crystal, space group, system, theory, remark, result, lab value
InAl4PAs4, "R3m, #160", "+3% biaxial strain in (0001), no Poisson relaxation", HSE06 hybrid DFT, -, computed lowest direct bandgap 1.638 eV, -
chalcopyrite CuBS2, -, uniaxially strained by +1% along [110], r2SCAN meta-GGA, -, low-frequency dielectric constant 9.1, -
Cs2Ga2BrCl5, "P1, #1", under biaxial strain of +1% in the (001) plane, DFT (PBEsol), -, minimum optical phonon frequency ω_min at the Γ point (imaginary modes negative) 29.91 cm^-1; mean clamped-ion dielectric constant 2.786; mean long-wavelength refractive index 1.669, -
NbV3Pd8, "C2/m, #12", -, DFT (PBEsol), -, formation enthalpy -0.34 eV per atom, -
ceria (cerium dioxide), -, "[001], [110] shear strain component = +3%", r²SCAN+D3(BJ), without LO-TO splitting, highest Γ-point phonon frequency 442 cm^-1, "unstrained CeO2 (cubic fluorite, Fm-3m): highest zone-centre phonon = 462 cm⁻¹ (powder, Raman spectroscopy)"
HfNb3Zn4, "I4/mmm, #139", -, MACE-MPA-0 (machine-learned potential), -, minimum optical phonon frequency ω_min at the Γ point (imaginary modes negative) 39.78 cm^-1, -
Ni2BiPO7, Cm, on the lattice of Ni2VPO7, r2SCAN meta-GGA, -, total magnetic moment per atom 0.36 μ_B/atom, -
CoPt3, "C2/m, #12", under biaxial strain of +2.4% in the (001) plane, MEAM (force field), -, energy difference ΔE with respect to the unstrained lattice 15.15 meV/atom; mean in-plane stress σ∥ (positive = tensile) 7.160 GPa, -